compound & space group & case & theory & remark & ΔE$_f$ [eV atom⁻¹] & experimental value \\
\hline
Zr$_2$Si$_{0.5}$Ni$_{0.5}$ & I4/mcm, no. 140 & randomly mixed alloy & r2SCAN meta-GGA & - & -0.52 & - \\
GdBiSn2O7 & Fd-3m & random alloy & r2SCAN meta-GGA & The cell didn't keep the structure that is given, since the atoms of one kind of site moved 0.21 Å together, so its values are those of a distorted form & -2.21 & - \\
Nb$_3$SiGa & P4/mbm, no. 127 & randomly mixed alloy & r2SCAN meta-GGA & - & -0.60 & - \\
Sr$_2$V$_{0.75}$Sn$_{0.25}$O$_4$ & I4/mmm, no. 139 & randomly mixed alloy & r2SCAN+U & - & -2.93 & - \\
Ti0.5Sc0.5Au4 & I4/m & random alloy & r2SCAN meta-GGA & - & -0.45 & - \\
YP$_3$O$_9$ (yttrium metaphosphate) & P2$_1$/m, no. 11 & - & r2SCAN meta-GGA & - & -2.73 & - \\
In$_2$Mn$_2$O$_7$ & Fd$\bar{3}$m, no. 227 & - & r2SCAN+U & - & -1.91 & - \\
NiMnAs & P$\bar{6}$2m, no. 189 & - & r2SCAN meta-GGA & - & -0.40 & - \\
GeP (germanium phosphide) & P$\bar{3}$m1, no. 164 & - & r2SCAN+rVV10 & - & 0.06 & GeP (C2/m): formation enthalpy -21 kJ/mol (298.15 K) \\
orthorhombic perovskite lanthanum chromite & - & - & r2SCAN+U & - & -3.20 & formation enthalpy -1536 kJ/mol (298.15 K, from solid-state cell emf measured at 875-1175 K) \\
BaSbF5 & Pbcm & - & r2SCAN meta-GGA & - & -3.27 & - \\
Ba$_4$GeAs$_3$P & P$\bar{4}$3n, no. 218 & randomly mixed alloy & r2SCAN+rVV10 & - & -1.19 & - \\
Hf$_2$Si$_{0.25}$Ni$_{0.75}$ & I4/mcm, no. 140 & randomly mixed alloy & r2SCAN meta-GGA & - & -0.40 & - \\
CdAg$_2$SiS$_4$ & Pmn2$_1$, no. 31 & - & r2SCAN meta-GGA & - & -0.58 & - \\
Y$_6$Ge$_3$S$_{14}$ & P3, no. 143 & - & r2SCAN meta-GGA & - & -1.68 & - \\
Fe0.267Co0.733Ti2S4 & C2/m & random alloy & r2SCAN meta-GGA & - & -1.34 & - \\
naldrettite (Pd$_2$Sb) & - & - & r2SCAN meta-GGA & - & -0.45 & - \\
IrFeBiO$_6$ & P$\bar{3}$1c, no. 163 & - & r2SCAN meta-GGA & - & -1.03 & - \\
Sn$_{0.5}$Ti$_{0.5}$O$_2$ & P4$_2$/mnm, no. 136 & randomly mixed alloy & r2SCAN meta-GGA & - & -2.56 & - \\
CaNi$_{1.5}$Co$_{0.5}$Ge$_2$ & I4/mmm, no. 139 & randomly mixed alloy & r2SCAN meta-GGA & - & -0.52 & - \\
Pd$_2$Mg & Pnma, no. 62 & - & r2SCAN meta-GGA & - & -0.59 & - \\
ThSe$_2$Br$_2$ & C2/m, no. 12 & - & r2SCAN+rVV10 & - & -1.60 & - \\
Ga$_{0.633}$Ru$_{0.367}$As & F$\bar{4}$3m, no. 216 & randomly mixed alloy & r2SCAN meta-GGA & - & -0.15 & - \\
Cs3AsS4 & Pnma & - & r2SCAN+rVV10 & - & -1.11 & - \\